In4GaP4As (space group I-4m2, #119) | GGA-PBEsol | electron effective mass m* 0.04 m₀
Pt3O4 (space group Pm-3n), -1.5% uniaxial strain along [001] | GGA-PBEsol (remark: doubtful) | density of electronic states g(E) within roughly 0.4 eV on either side of the Fermi level 0.663 states/eV per atom
PbHgZnSe3 (space group P3m1, #156) | B3LYP | theoretical minimum vertical band gap 1.797 eV
Ni5Au2Sb (space group I4/mmm, #139) | MACE-MPA-0 (machine-learned potential) | volume 14 Å3/atom
Ba2LaRhO6 (space group C2/m, #12) | r²SCAN | magnetization M 0.2 μB per atom
Al6C3N2 (space group R-3m), at 6 GPa | HSE | theoretical energy gap 0.2 eV
Pt5Cu (space group P-62m, #189), +5.4% [0001]/[1-100] shear strain | r2SCAN+SOC | density of electronic states g(E) within roughly 0.2 eV on either side of the Fermi level 1.463 states/eV per atom
rock-salt ZnO (space group Fm-3m, #225), uniaxial strain ∥ [001]: -0.75% | r²SCAN | volume 10 Å3/atom; vs experiment: unstrained ZnO (P63mc): volume = 11.90 Å³/atom (298 K, diffraction)
KAgCl3 (space group C2/c, #15) | PET-OMat-S (machine-learned potential) (remark: doubtful: it relaxed to a cell whose proportions differ from the given one's by over 8%) | volume 31 Å3/atom
SrCaPb2Te4 (space group Imma, #74), ordered Imma structure with 62% unlike-atom pairs | HSEsol | theoretical energy gap 1.6 eV
Zr4MoGa3 (space group I4/mcm, #140), external pressure of 4 GPa | HSE | theoretical energy gap 0.0 eV
LaCoPtSi2 (space group P4/nmm, #129) | vdW-DF2 | volume 19 Å3/atom
Sc4Ni6SnGe3 (space group Pm, #6), external pressure of 1.5 GPa | r²SCAN | density of electronic states g(E) within roughly 0.4 eV on either side of the Fermi level 0.621 states/eV per atom
P2Ir2O7 (space group Fd-3m, #227) | GGA-PBEsol | density of electronic states g(E) within roughly 0.4 eV on either side of the Fermi level 0.334 states/eV per atom
BaScGeF (space group P4/nmm, #129) | PET-MAD-S 1.6 (machine-learned potential) | G_VRH 22.95 GPa | Hill-averaged Young's modulus 59.10 GPa | elastic constant C11 93.15 GPa | elastic constant C12 20.99 GPa | elastic constant C13 34.45 GPa | elastic constant C33 57.19 GPa
Ru4Nb3C6 (space group R-3m, #166) | PET-OMAD-S (machine-learned potential) | E_f -0.1 eV per atom
MgIn5O8 (space group F-43m, #216) | r²SCAN | cell parameter a 9.128 Å | density ρ 6.344 g/cm^3 | mean nearest-neighbor separation 2.136 Å
MnCo7 (space group Fm-3m), -1% biaxial strain in the (110) plane | SevenNet-l3i5 (machine-learned potential) | energy difference ΔE with respect to the unstrained lattice 2.466 meV/atom | avg. in-plane stress (+ = tension) -3.976 GPa
BaSrScFeO6 (space group F-43m), on the lattice of BaSrScTiO6 | r²SCAN | theoretical energy gap 0.7 eV
Ir5Ni3 (space group I-4m2, #119) | GGA-PBEsol | volume 13 Å3/atom
RbKPb2As2 (space group P3m1, #156) | r2SCAN+SOC | electron effective mass m* 0.31 m₀
Hf2NbSe3Te3 (space group P3m1, #156) | r2SCAN+rVV10 | density ρ 7.391 g/cm^3 | mean nearest-neighbor separation 2.739 Å | cell parameter a 3.756 Å | c 19.66 Å | average Nb-site bond length (6 nearest neighbors) 2.735 Å
Sc2MnNi (space group P4/mmm, #123) | GGA-PBEsol | compression modulus 90 GPa
Pb2SnTi3O9 (space group P4/mmm, #123) | GGA-PBEsol | theoretical minimum vertical band gap 1.273 eV